DFT results

According to DFT-PBEsol, InAlN<sub>2</sub> (space group Cm, #8) (+0.8% isotropic strain within the (001) plane) has a cell volume per atom of 13 Å3/atom.

As measured, PtSn2 (Fm-3m) has a volume of 22.25 Å³/atom (diffraction). According to MACE-MPA-0 (machine-learned potential), fluorite-type PtSn<sub>2</sub> (space group Fm-3m, #225) has a cell volume per atom of 24 Å3/atom.

Experimentally, unstrained MgO (Fm-3m) has a volume of 9.34 Å³/atom (300 K, diffraction). According to SevenNet-l3i5+D3(BJ) (machine-learned potential), MgO (magnesium monoxide) (space group P4<sub>2</sub>/mnm, #136) (-2% [001] uniaxial strain) has a cell volume per atom of 12 Å3/atom.

Experimentally, TaN (P-6m2) has a volume of 10.78 Å³/atom (diffraction). According to PET-OMAD-S (machine-learned potential), theta-tantalum(III) nitride has a cell volume per atom of 11 Å3/atom.

According to SevenNet-l3i5 (machine-learned potential), LaNdO<sub>3</sub> (space group P3m1, #156) (-1.6% isotropic strain within the (0001) plane) has a cell volume per atom of 16 Å3/atom.

At the PET-OMat-S (machine-learned potential) level, MoV<sub>3</sub>Se<sub>8</sub> (space group C2/m, #12) (-0.8% isotropic strain within the (001) plane) shows a cell volume per atom of 19 Å3/atom.

At the DFT-r2SCAN level, HfRuN<sub>2</sub> (space group P-3m1, #164) shows a cell volume per atom of 11 Å3/atom.

According to DFT-PBEsol, V<sub>3</sub>Mn<sub>3</sub>Sn<sub>2</sub> (space group Pm, #6) has a cell volume per atom of 14 Å3/atom.

According to PET-OMat-S (machine-learned potential), Fe<sub>3</sub>Li<sub>3</sub>Se<sub>4</sub> (space group Cm, #8) (remark: not the ground state) has a cell volume per atom of 20 Å3/atom.

At the DFT (LDA) level, CsKMoF<sub>6</sub> (space group F-43m, #216) (+1.6% [111] uniaxial strain) shows a cell volume per atom of 17 Å3/atom.

At the MACE-MPA-0 (machine-learned potential) level, BaPbTi<sub>2</sub>O<sub>6</sub> (space group P4mm, #99) shows a cell volume per atom of 14 Å3/atom.

According to DFT-PBEsol, YB6 (space group Pm-3m) has a cell volume per atom of 10 Å3/atom.